DFT results

FER-type zeolite silica (Immm) was studied in r2SCAN meta-GGA, where its magnetic moment per atom equals 0.00 μB per atom.
HoRbO2 (R-3m) was studied in r2SCAN meta-GGA (remark: 4f moments left out), where its magnetic moment per atom equals 0.00 μB per atom.
Within r2SCAN meta-GGA, SnHf3 (I4/mmm) is found to have a magnetic moment per atom of 0.00 μB per atom.
GdNiO3 (gadolinium nickelate) (Pnma) was studied in r2SCAN meta-GGA (remark: the magnetic order is undecided), where its magnetic moment per atom equals 1.60 μB per atom. Experimentally, it has a saturation moment per atom of 1.5 μB (powder, in a saturating field, 2 K, magnetization to 14 T).
Within r2SCAN+rVV10, NaSr2IO6 (P21/c) is found to have a magnetic moment per atom of 0.00 μB per atom.
Within r2SCAN+U, MnCaF6 (R-3) (remark: the magnetic order is undecided) is found to have a magnetic moment per atom of 0.38 μB per atom.
Bi2PbBa5 (Cmcm) was studied in r2SCAN meta-GGA, where its magnetic moment per atom equals 0.00 μB per atom.
Within r2SCAN meta-GGA, GaCs3O3 (C2/m) is found to have a magnetic moment per atom of 0.00 μB per atom.
Within r2SCAN+rVV10, vanthoffite Na6FeS4O16 (remark: the magnetic order is undecided) is found to have a magnetic moment per atom of 0.15 μB per atom.
Sc4HfN4 (I4/m) was studied in DFT (PBEsol), where its magnetic moment per atom equals 0.00 μB per atom.
LaC (I4/mmm) was studied in r2SCAN meta-GGA, where its magnetic moment per atom equals 0.48 μB per atom.
CuTcZr2 (Fm-3m) was studied in r2SCAN meta-GGA, where its magnetic moment per atom equals 0.00 μB per atom.
In6Cu6Sm (Immm) was studied in r2SCAN meta-GGA (remark: 4f moments left out), where its magnetic moment per atom equals 0.00 μB per atom.
trigonal rubidium hexafluorogermanate was studied in r2SCAN meta-GGA, where its magnetic moment per atom equals 0.00 μB per atom.
Within r2SCAN meta-GGA, Ru2ULa2 (P4/mbm) is found to have a magnetic moment per atom of 0.00 μB per atom.
Within DFT (PBEsol), Co3Sc2Ge5 (Cmc21) is found to have a magnetic moment per atom of 0.00 μB per atom.
Mo4Ti (I4/m) was studied in r2SCAN meta-GGA, where its magnetic moment per atom equals 0.00 μB per atom.
MoLa2N3 (Immm) was studied in r2SCAN meta-GGA, where its magnetic moment per atom equals 0.00 μB per atom.
SrSnP2O8 (C2/c) was studied in HSE06 hybrid DFT, where its magnetic moment per atom equals 0.00 μB per atom.
Within r2SCANh, Sb3AsTe6 (P21/m) is found to have a magnetic moment per atom of 0.00 μB per atom.
SnCu2TeSe2 (Imm2) was studied in r2SCAN meta-GGA, where its magnetic moment per atom equals 0.00 μB per atom.
CuErBaS3 (Cmcm) was studied in r2SCAN meta-GGA (remark: 4f moments left out), where its magnetic moment per atom equals 0.00 μB per atom.
SnMgNd2O6 (P21/c) was studied in r2SCAN+rVV10 (remark: 4f moments left out), where its magnetic moment per atom equals 0.00 μB per atom.
InNiAc (C2/m) was studied in r2SCAN meta-GGA, where its magnetic moment per atom equals 0.00 μB per atom.